Computed values

Ag$_{4}$In (space group P$\bar{6}$m2), (0001) in-plane biaxial strain of +3.6%, no out-of-plane cell relaxation by GGA-PBEsol => mean distance to the nearest neighbour 2.913 Å, shortest distance from Ag to its first shell of neighbours 2.875 Å, longest distance from Ag to its first shell of neighbours 3.095 Å
ordered Mg$_{0.6}$Zn$_{0.4}$Se (space group C2/m) by MACE-MPA-0 (machine-learned potential) => shear modulus (Hill average) 38.17 GPa, Young's modulus (Hill average) 95.79 GPa
Sb4AlP5 (space group R3m) by HSEsol => theoretical smallest direct gap 1.038 eV
ordered In$_{0.5}$Ga$_{0.5}$Se, isolated sheet by DFT-LDA (remark: doubtful) => ionization energy 6.22 eV
CrTi$_{3}$MoN$_{5}$ (space group I4mm), constrained to the CrTi$_{3}$ZrN$_{5}$ lattice by GGA-PBEsol => net magnetic moment 0.22 μB/atom
ordered Mg$_{0.25}$Cd$_{0.75}$O (space group P3m1), uniaxially strained by -1% along [0001] by PET-OMAD-S (machine-learned potential) => energy relative to the unstrained cell 0.351 meV/atom, uniaxial stress, positive in tension -0.708 GPa
sodium hydride (space group Fm$\bar{3}$m) by PET-OMat-S (machine-learned potential) => volume 14.1 Å³/atom; vs lab value: volume 14.53 Å³/atom (diffraction)
Cd2SSe (space group P3m1) by GGA-PBE => volume 28.0 Å³/atom
Sn4SeTe3 (space group C2/m) by DFT-LDA => formation energy -0.35 eV/atom
WMoCo6 (space group P-6m2), at 15 GPa by GGA-PBE => net magnetic moment 0.21 μB/atom
MnFe2Ni3 (space group Pmmm) by GGA-PBE => density of states within about 0.2 eV of the Fermi level 1.052 states/eV per atom, spin polarisation near the Fermi level 26.20 %, largest spin moment on one atom 2.446 μB
NbMoO$_{5}$ (space group Amm2), pressurized to 8 GPa by HSEsol => largest spin moment on one atom 0.362 μB
Cu$_{2}$PBr (space group R3m) by GGA-PBEsol => density of states within about 0.2 eV of the Fermi level 0.489 states/eV per atom, mean Fermi velocity 4.646 10⁵ m/s
Ca$_{4}$SnPbO$_{8}$ (space group P2/m), -3% (100) biaxial strain by GGA-PBE => theoretical smallest direct gap 2.124 eV
ordered AlP$_{0.25}$Sb$_{0.75}$ (space group Amm2), constrained to the Ga$_{4}$PSb$_{3}$ lattice by PBEsol+D3 (remark: doubtful: the gap is so narrow that the bands may be inverted) => mean electron effective mass 0.12 m_e
Tl$_{2}$ZnZrS$_{4}$ (space group C2/m), +2% (001) biaxial strain by GGA-PBE => longest distance from Tl to its first shell of neighbours 3.788 Å, strain normal to the (001) plane -2.066 %
ZnSn$_{5}$O$_{6}$, isolated sheet by HSE06@PBE (remark: doubtful) => ionization energy 5.81 eV
TlGaSSe (space group P$\bar{6}$m2) by DFT-LDA => formation energy -0.38 eV/atom
Ca$_{3}$Ga$_{2}$N$_{4}$ (space group C2/c) by GGA-PBE => mean electron effective mass 0.24 m_e
rock-salt vanadium nitride by GGA-PBE => elastic constant C44 123.9 GPa, Poisson's ratio (Hill average) 0.286, longitudinal speed of sound in a polycrystal 9.239 km/s, transverse speed of sound in a polycrystal 5.062 km/s, elastic Debye temperature 815.5 K; vs lab value: Debye temperature 527 K (NaCl type, 298 K, diffraction, X-ray Debye-Waller factors); VN (Fm-3m): C44 133 GPa (film, line-focus acoustic microscopy), Poisson's ratio 0.256 (film, VRH average of measured elastic constants)
YScTa$_{2}$O$_{8}$ (space group P2) by AM05 (remark: doubtful) => mean electron effective mass 3.07 m_e
ordered W$_{0.5}$Mo$_{0.5}$Se$_{0.5}$Te$_{1.5}$ (space group P3m1), +1% (0001) biaxial strain by rev-vdW-DF2 => strain normal to the (0001) plane -0.490 %
Pd$_{2}$Au (space group Cmcm), pressurized to 8 GPa by GGA-PBEsol => lattice constant a 3.885 Å, lattice constant b 11.71 Å, lattice constant c 3.893 Å, density 15.37 g/cm³, mean distance to the nearest neighbour 2.741 Å, shortest distance from Au to its first shell of neighbours 2.738 Å
Hf$_{3}$S$_{4}$Se$_{2}$, isolated sheet by GGA-PBEsol => theoretical smallest direct gap 1.058 eV
YLu$_{2}$F$_{9}$ (space group P$\bar{3}$m1), uniaxially strained by +2% along [11$\bar{2}$0] by SevenNet-l3i5 (machine-learned potential) => volume 14.4 Å³/atom
CdGe2SiTe5 (space group P3m1) by rev-vdW-DF2 => theoretical band gap 0.00 eV
half-Heusler ZrNiSn (space group F-43m) by GGA-PBEsol => lowest optical phonon at the zone centre (negative if imaginary) 198.8 cm⁻¹
orthorhombic silicon disulfide, +2.4% (001) biaxial strain by DFT-LDA => mean electron effective mass 0.88 m_e
LuRuB (space group P-62m), +1% biaxial strain in the (0001) plane by GGA-PBEsol (remark: doubtful) => density of states within about 0.2 eV of the Fermi level 0.768 states/eV per atom, energy relative to the unstrained cell 2.287 meV/atom
Bi$_{2}$RuFeO$_{6}$ (space group R3), -1% (0001) biaxial strain by GGA-PBEsol => largest spin moment on one atom 3.595 μB, energy relative to the unstrained cell 1.752 meV/atom, mean in-plane stress, positive in tension -2.202 GPa
Mg$_{5}$ZnO$_{6}$ (space group Cm) by GGA-PBEsol => formation energy -2.49 eV/atom
indium monoselenide, isolated sheet, isotropic in-plane strain of +4.8% by HSE => electron affinity 4.86 eV